1. paracostibite (cobalt sulfoantimonide), (001) slab, spin-unpolarized: r2SCAN ionization potential 5.3 eV
2. BeLi2I4 (space group I-42m), (101) slab: r²SCAN+rVV10 ionization potential 6.6 eV
3. potassium tetrathioantimonate (K3SbS4) (space group I-43m), (110) slab: r2SCAN ionization potential 4.2 eV
4. InSiS3 (space group P-31m), (0001) slab: r2SCAN ionization potential 6.6 eV
5. CuLiTe (space group F-43m), (110) slab: r2SCAN ionization potential 4.2 eV
6. dicesium sodium yttrium hexachloride (Cs2NaYCl6) (space group Fm-3m), (110) slab: r²SCAN+rVV10 ionization potential 7.2 eV
7. B1 calcium sulphide, (100) slab: r²SCAN+rVV10 ionization potential 5.1 eV
8. LiRbO (space group Pnma), (001) slab: r2SCAN ionization potential 2.0 eV
9. ZnKP (space group P63/mmc), (11-24) slab: r2SCAN ionization potential 3.6 eV
10. MgCsH3 (space group R-3m), (10-11) slab: r2SCAN ionization potential 3.7 eV
11. SrMg2N2 (space group P-3m1), (10-11) surface: r2SCAN ionization potential 3.0 eV
12. FeNdCa2O6 (space group Pc), (010) slab: r2SCAN (remark: 4f levels left out) ionization potential 5.2 eV
13. Be2BO3F (space group R-3c), (0001) slab: r2SCAN ionization potential 9.0 eV
14. gallium(III) arsenide (GaAs), (110) slab: r2SCAN ionization potential 5.2 eV; vs measured: ionisation energy = 5.47 eV ((110) face)
15. cubic germanium monoselenide, (100) slab: r2SCAN ionization potential 4.4 eV; vs measured: GeSe (orthorhombic layered, Pnma): ionisation energy = 5.12 eV ((100) face, UPS)
16. zinc(II) hydroxide (Zn(OH)2) (space group P212121), (101) slab: r²SCAN+rVV10 ionization potential 5.9 eV